Calculated properties

PBEsol predicts that ordered CdSe₀.₅Te₀.₅ (space group P-4m2, #115) has a cell volume per atom of 31 Å^3/atom.

PBE gives ordered Si₀.₅Ge₀.₃Sn₀.₂ (space group R3m, #160) (+1.5% biaxial strain in (0001), no Poisson relaxation) an average distance from each atom to its closest neighbor of 2.468 Å, a min. Sn–1NN distance of 2.577 Å and a distance from tin to the furthest atom in its first coordination sphere of 2.696 Å.

PBEsol gives TiHfBa₂O₆ (space group Fm-3m, #225) a cell volume per atom of 13 Å^3/atom.

SevenNet-0 (machine-learned potential) predicts that NbTaNa₂O₆ (space group P4/mmm, #123) has a cell volume per atom of 13 Å^3/atom.

RPBE gives NbHf₃N₄ (space group R-3m, #166) ((0001) biaxial strain, ε = -3%) a calculated electronic band gap of 0.0 eV.

PBE predicts that FeZr₂Se₂S₂ (space group Cm, #8) ((001) biaxial strain, ε = -1%) has a largest local magnetic moment (spin contribution) of 2.209 μB, a strain energy of 1.677 meV/atom and a mean in-plane stress σ∥ (positive = tensile) of -1.191 GPa.

PBEsol predicts that Cd₃MgS₂Se₂ (space group Amm2, #38) ((010) biaxial strain, ε = -2.4%) has an a of 4.085 Å, a unit-cell parameter b of 8.566 Å, a unit-cell parameter c of 11.50 Å, a volumetric mass density of 4.816 g/cm^3, an average distance from each atom to its closest neighbor of 2.506 Å and a min. Se–1NN distance of 2.543 Å.

Measurements on Si3N4 (amorphous) find a band gap of 5.0 eV (stoichiometric). RPBE predicts that beta-Si₃N₄ has a calculated electronic band gap of 4.1 eV.

PBEsol predicts that Sc₂O₂Se (space group I4/mmm, #139) (at a pressure of 3 GPa) has a calculated electronic band gap of 1.2 eV.

PBEsol gives CeFeSi (space group P4/nmm) an enthalpy of formation of -0.6 eV per atom.

PET-OMat-S (machine-learned potential) gives Fe4PtNi3 (space group C2/m) an enthalpy of formation of -0.1 eV per atom.

PBE predicts that ordered Ga₀.₅Al₀.₅As (space group C222, #21) ((010) biaxial strain, ε = +1.5%) has a cell volume per atom of 24 Å^3/atom.

AM05 predicts that Al₂GaYN₄ (space group Pmmm, #47) (remark: doubtful: it includes the strain energy of another functional's geometry) has an enthalpy of formation of -1.0 eV per atom.

SevenNet-l3i5+D3(BJ) (machine-learned potential) predicts that K2NiF4-type MnK₂F₄ (uniaxial strain ε = -0.75% along [110]) has a strain energy of 0.132 meV/atom and a σ (uniaxial, tension positive) of -0.335 GPa.

When unstrained BaS (NaCl type, Fm-3m) is measured, the zone-centre TO phonon is 158 cm⁻¹. PBEsol predicts that BaS (space group Fm-3m, #225) (with the lattice vectors of PbS) (remark: without LO-TO splitting) has an ω_max(Γ) of 214 1/cm.

PBEsol gives Si2GeO6 (space group C222) a cell volume per atom of 15 Å^3/atom.

PET-OMAD-S (machine-learned potential) predicts that ordered InP₀.₈₇₅As₀.₁₂₅ (space group Cm, #8) has a Voigt–Reuss–Hill shear modulus of 25.83 GPa, an aggregate Young's modulus Y (VRH) of 67.19 GPa, a Poisson's ratio (Voigt–Reuss–Hill average) of 0.301, an empirically estimated Vickers hardness of 3.900 GPa, a vL (polycrystal) of 4.319 km/s and a transverse acoustic velocity vT in polycrystalline form of 2.306 km/s.

PBEsol predicts that Ga5AlP4As2 (space group Cm) (-1.5% biaxial strain in the (100) plane) has a calculated minimum direct band gap of 1.309 eV.

PBE+D3(BJ) gives ordered As₂S₁.₅Te₁.₅ (space group P2/m, #10) a volumetric mass density of 5.527 g/cm^3, an average distance from each atom to its closest neighbor of 2.581 Å, an a of 6.469 Å, a unit-cell parameter b of 3.828 Å, a unit-cell parameter c of 9.571 Å and an angle between the a and c axes of the conventional cell of 99.23 degrees.

r2SCAN gives In₂NP (space group Pmc2₁, #26) a cell volume per atom of 20 Å^3/atom.

In experiments on LiInO2 (I41/amd), the optical gap is 4.0 eV (from a Tauc plot, at an unstated temperature, by diffuse reflectance, on a powder). HSE06@PBE gives LiInO2 (space group P4/nmm) a calculated electronic band gap of 2.6 eV.

rigid-ion Morse (force field) predicts that MgZn4O5 (space group Cm) (remark: without LO-TO splitting) has an ω_max(Γ) of 652 1/cm.

PBE0 predicts that ordered Cd₀.₅Hg₀.₅Se (space group P-4m2, #115) has a calculated minimum direct band gap of 1.030 eV.

PBEsol+D3(BJ) predicts that ordered Ga₀.₅Al₀.₅Sb (space group P-4m2, #115) (at a pressure of 4 GPa) has a calculated electronic band gap of 0.7 eV.

PBE gives Al₃Ir₂Mn₃ (space group P-6m2, #187) (uniaxial strain ε = -2% along [0001]) a net magnetic moment μ of 1.2 μ_B/atom.

EAM (force field) gives Ni₃Pd₂PtFe₂ (space group Pmm2, #25) (remark: without LO-TO splitting) an ω_max(Γ) of 279 1/cm.

PBE gives GeBiGaTe₄ (space group I-4m2, #119) a mean density of states in a window of roughly ±0.2 eV centred on EF of 0.560 states/eV per atom.

When MgZnO2 (alloy, P63mc) is measured, the band gap is 4.5 eV (film). HSE06@PBE predicts that MgZnO2 (space group P-6m2) has a calculated minimum direct band gap of 3.845 eV.

PBEsol gives Si₃GeSn₂ (space group Imm2, #44) (uniaxial strain ε = +1.5% along [010]) a distance from silicon to the furthest atom in its first coordination sphere of 2.578 Å and an average transverse strain of -0.410 %.

PBEsol predicts that BiCu (space group P6₃/mmc, #194) (remark: without LO-TO splitting) has an ω_max(Γ) of 202 1/cm.

MACE-MPA-0 (machine-learned potential) gives CdZnGeO4 (space group Imma) an enthalpy of formation of -1.5 eV per atom.

PBEsol gives AlZn₂V (space group P4/mmm, #123) (-3% biaxial strain in (100), no Poisson relaxation) a mean density of states in a window of roughly ±0.2 eV centred on EF of 0.309 states/eV per atom, a mean magnitude of the group velocity on the Fermi surface of 4.655 10⁵ m/s, a strain energy of 29.20 meV/atom and a mean in-plane stress σ∥ (positive = tensile) of -11.42 GPa.